Formula	Symmetry	Case	Theory	Remark	Result	expt.
CdAgMg$_2$	Fm$\bar{3}$m	8 GPa	PBEsol	-	cell parameter a 6.492 angstrom; theoretical density 6.528 g/cm³; mean nearest-neighbour distance 2.811 angstrom	-
Cu2CrSiO5	P4/nmm	-	PBE+U	-	magnetic moment per atom 0.22 μB per atom	-
CuGeP$_2$	I$\bar{4}$2d	-	PET-OMat-S (machine-learned potential)	-	lowest q = 0 optical phonon frequency ν$_{opt}$ (minus sign if imaginary) 96.26 cm-1	-
Sn$_3$SiC$_4$	P$\bar{4}$3m	+0.75% isotropic strain within the (001) plane	PBE	-	volume 14.8 Å³ per atom	-
NaVO2	R-3m	+3% biaxial strain in the (001) plane, other dimensions held	r2SCAN	not the ground state	magnetic moment per atom 0.50 μB per atom	-
TiW$_3$Si$_5$	Cm	-	r2SCAN	-	E$_{form}$ -0.26 eV atom⁻¹	-
ZnAl	P4/mmm	-	PET-MAD-S 1.6 (machine-learned potential)	without LO-TO splitting	maximum zone-center phonon frequency (no LO-TO splitting) 211 cm-1	-
Co$_6$ZrGe$_6$	P6/mmm	-	PBE	-	volume 13.3 Å³ per atom	volume 13.32 Å³/atom (diffraction)
ReWS$_2$Se$_2$	P$\bar{6}$m2	4 GPa	SCAN	doubtful	N(E$_F$) 0.325 states/eV per atom	-
zinc-blende BP	F$\bar{4}$3m	-	GFN1-xTB (tight binding)	-	longitudinal sound velocity v$_l$ (polycrystalline) 10.88 km s⁻¹; polycrystalline transverse sound velocity 6.824 km s⁻¹; Debye temperature from elastic constants 977.9 K	Debye temperature 980 K (sphalerite, approximate, low-temperature form)
1T-TiSe$_2$	-	-1.2% isotropic strain within the (0001) plane	PBE+D3(BJ)	-	out-of-plane strain normal to (0001) 0.645 %	-
Ga$_3$InAs$_4$	Amm2	+1.5% isotropic strain within the (001) plane	r2SCAN	-	volume 24.5 Å³ per atom	-
ZrHf$_6$N$_7$	C2/m	+2.4% isotropic strain within the (001) plane	r2SCAN	-	volume 11.9 Å³ per atom	-
zinc-blende CuCl	F$\bar{4}$3m	+1.5% biaxial strain in (110), no Poisson relaxation	PBE	without LO-TO splitting	maximum zone-center phonon frequency (no LO-TO splitting) 117 cm-1	unstrained CuCl (F-43m): highest zone-centre phonon 173 cm⁻¹ (single crystal, 80 K, Raman)
Ag$_7$InO$_4$	C2/m	-	PBEsol	-	volume 17.7 Å³ per atom	-
Zn$_2$SSe	R3m	-0.8% [0001] uniaxial strain	PBEsol	-	energy relative to the unstrained structure 0.506 meV/atom; uniaxial normal stress (compression negative) -0.872 GPa	-
2H-CoAgO$_2$	-	+2.25% isotropic strain within the (0001) plane	PBEsol	-	energy relative to the unstrained structure 10.92 meV/atom; ⟨σ$_∥$⟩ (tension positive) 7.000 GPa	-
rock-salt SrSe	Fm-3m	-	PBE+D3(BJ)	-	calculated E$_g$ (direct) 2.750 eV	smallest direct gap 4.47 eV (NaCl structure, 2 K, at X)
rock-salt NaBr	Fm-3m	+3% biaxial strain in the (001) plane	PBE	-	calculated band gap 4.07 eV	unstrained NaBr (NaCl structure, Fm-3m): band gap 7.5 eV (approximate value)
HfTiSi2	Pmmm	-	PET-OMat-S (machine-learned potential)	without LO-TO splitting	maximum zone-center phonon frequency (no LO-TO splitting) 356 cm-1	-
bct Sn	I4/mmm	-	LDA	-	near-Fermi-level density of states (DOS, window half-width ≈ 0.2 eV) 0.557 states/eV per atom; Fermi velocity averaged over the Fermi surface 14.98 10⁵ m/s	-
Nb$_2$Ta$_2$HfGe$_5$	R3m	-	PBE	-	volume 18.6 Å³ per atom	-
CoCuIn3	P3m1	-	PBE	-	near-Fermi-level density of states (DOS, window half-width ≈ 0.2 eV) 0.416 states/eV per atom; modulus of rigidity (Hill average) 41.62 GPa; Hill-averaged Young's modulus 107.6 GPa; elastic modulus C$_{11}$ 134.0 GPa; elastic modulus C$_{12}$ 70.76 GPa; elastic modulus C$_{13}$ 46.69 GPa	-
WNb	P3m1	-	PBEsol	-	near-Fermi-level density of states (DOS, window half-width ≈ 0.2 eV) 0.835 states/eV per atom	-